[GFN1-xTB (tight binding)] Ge5Si9 (space group C2), +0.8% biaxial strain in the (001) plane (remark: doubtful: the gap is so narrow that the bands may be inverted): electron effective mass m* = 0.35 m0
[DFT (PBE)] Zn2SeTe (space group P3m1), +1% uniaxial strain along [0001]: unit-cell edge length a = 4.203 Å, cell parameter along the c axis = 6.984 Å, D_calc = 5.243 g cm⁻³, mean nearest-neighbour (NN) spacing = 2.543 Å, minimum first-shell distance around Se = 2.497 Å, maximum distance from Se to its first-shell neighbors = 2.549 Å
[DFT (PBEsol)] Tl2CdGeTe4 (space group I-42m, No. 121): volume = 30.3 Å^3/atom [experimental value: volume 31.08 Å³/atom (175 K, diffraction)]
[PET-OMat-S (machine-learned potential)] delta-WN (space group P-6m2), +1% uniaxial strain along [1-100]: strain-induced change in total energy = 1.644 meV per atom, uniaxial stress (tension positive) = 4.820 GPa
[PBE+D3] GeSi2N4 (space group Imma, No. 74), -0.8% biaxial strain in the (001) plane: calculated E_g = 1.76 eV
[DFT (PBEsol)] RuNiGe2 (space group P21), -1.6% biaxial strain in the (010) plane (remark: doubtful): density of electronic states g(E) within roughly 0.2 eV on either side of the Fermi level = 0.179 states/eV per atom
[rSCAN] Cd3BeZnSeTe4 (space group C222, No. 21): electron effective mass m* = 0.13 m0
[EAM (force field)] Fe2Pt3Pd3 (space group P4mm, No. 99), +0.8% biaxial strain in the (001) plane: strain-induced change in total energy = 1.177 meV per atom, average in-plane stress (tensile positive) = 1.677 GPa
[r2SCAN meta-GGA] Ru2PtNi (space group P2/m, No. 10), at 12 GPa: density of electronic states g(E) within roughly 0.2 eV on either side of the Fermi level = 1.381 states/eV per atom, ⟨v_F⟩ = 3.292 10⁵ m/s
[GFN1-xTB (tight binding)] NbWMo2S8 (space group P3m1, No. 156): volume = 17.1 Å^3/atom
[SevenNet-l3i5 (machine-learned potential)] CdGeH3F3 (space group Pmmm, No. 47): lowest zone-center optical phonon frequency (negative if imaginary) = -450.0 cm⁻¹
[DFT (PBEsol)] FeB-type hafnium monosilicide (space group Pnma, No. 62), -1% uniaxial strain along [100]: volume = 16.6 Å^3/atom [experimental value: unstrained HfSi (Pnma): volume 16.97 Å³/atom (diffraction)]
[PW91] TaNb5N6 (space group P-6m2, No. 187), +2.4% biaxial strain in the (0001) plane: calculated E_g = 0.00 eV
[optB86b-vdW] 2H-WS2 (space group P63/mmc): bulk elastic modulus = 59 GPa [experimental value: bulk modulus 61 GPa]
[r²SCAN+D3(BJ)] Sn4S7Te (space group P3m1), -1.5% biaxial strain in the (0001) plane: density of electronic states g(E) within roughly 0.4 eV on either side of the Fermi level = 0.133 states/eV per atom, strain-induced change in total energy = 5.556 meV per atom, average in-plane stress (tensile positive) = -2.469 GPa
[MEAM (force field)] Fe4Co (space group Fmmm, No. 69), +2% uniaxial strain along [010]: strain-induced change in total energy = 3.134 meV per atom, uniaxial stress (tension positive) = 4.349 GPa